First-principles data

We ran PBE on Ta2Nb5VN8 (P3m1) (at 3 GPa) and found that its volume is 12.7 Å³/atom.
We ran PBE on kyanite (Al2SiO5) and found that its volume is 9.6 Å³/atom. Measurements on it find a volume of 9.17 Å³/atom (diffraction).
When W3Sb7 (Im-3m) is calculated with r2SCAN, the volume is 22.3 Å³/atom.
When GeAl2HfO6 (P4/mmm) is calculated with MACE-MPA-0 (machine-learned potential), the volume is 10.0 Å³/atom.
When RuCuNb2 (P4/mmm) is calculated with PET-OMat-S (machine-learned potential), the volume is 15.7 Å³/atom.
We ran PBE on TiTaWVC2 (Pm) (+0.75% uniaxial strain along [100]) and found that its volume is 12.7 Å³/atom.
When gamma-titanium aluminide (P4/mmm) is calculated with PBE, the volume is 16.2 Å³/atom.
We ran PBEsol on LaGdB12 (Fm-3m) (-1% uniaxial strain along [110]) and found that its volume is 9.9 Å³/atom.
We ran r2SCAN on Te3MoO12 (P4/m) and found that its volume is 12.8 Å³/atom.
We ran MACE-MPA-0+D3(BJ) (machine-learned potential) on ordered Hf0.25Zr0.75O2 (C222) and found that its volume is 14.6 Å³/atom.
We ran PBEsol on Nb3ZrO8 (Cmmm) and found that its volume is 10.3 Å³/atom.
We ran PBEsol on ordered Cd0.8Hg0.2Se (P3m1) and found that its volume is 28.4 Å³/atom.
We ran MACE-MPA-0 (machine-learned potential) on Sr2CaWO6 (Fm-3m) and found that its volume is 14.6 Å³/atom. Experiment gives Sr2CaWO6 (P21/c) a volume of 13.84 Å³/atom (293 K, diffraction).
We ran PBE on L12 MgAg3 (Pm-3m) and found that its volume is 18.0 Å³/atom. Experimentally, MgAg3 (Pm-3m) has a volume of 17.34 Å³/atom (diffraction).
We ran PBEsol on CdZn2O3 (Imm2) (-0.75% biaxial strain in the (001) plane) and found that its volume is 13.0 Å³/atom.
We ran PBE on ordered Hf0.25Ti0.75Si2 (C222) (-3.6% biaxial strain in the (001) plane) and found that its volume is 13.8 Å³/atom.
We ran MACE-MPA-0 (machine-learned potential) on ordered Al0.5Ga0.5P (P3m1) and found that its volume is 20.9 Å³/atom.
We ran PBE+U on Eu5AgSn3 (P6_3/mcm) and found that its volume is 33.7 Å³/atom.
We ran PBEsol on orthorhombic perovskite lanthanum scandate (-1% biaxial strain in the (001) plane) and found that its volume is 13.0 Å³/atom. Experimentally, unstrained LaScO3 (Pnma) has a volume of 13.31 Å³/atom (diffraction).
We ran LDA on Sc2MnAlO6 (P4/mmm) and found that its volume is 9.3 Å³/atom.
When zirconium nitride (P6_3/mmc) (-0.5% uniaxial strain along [0001]) is calculated with PET-OMat-S (machine-learned potential), the volume is 12.1 Å³/atom. In experiments on unstrained ZrN (Fm-3m), the volume is 11.99 Å³/atom (diffraction).
When RhPtO4 (Cmmm) is calculated with PBEsol, the volume is 10.5 Å³/atom.
When KNaNiF4 (Fmm2) (-1.5% biaxial strain in the (001) plane) is calculated with CHGNet 0.3.0 (machine-learned potential), the volume is 14.3 Å³/atom.
When SnGe3 (P3m1) (+1% biaxial strain in the (11-20) plane) is calculated with LDA, the volume is 25.3 Å³/atom.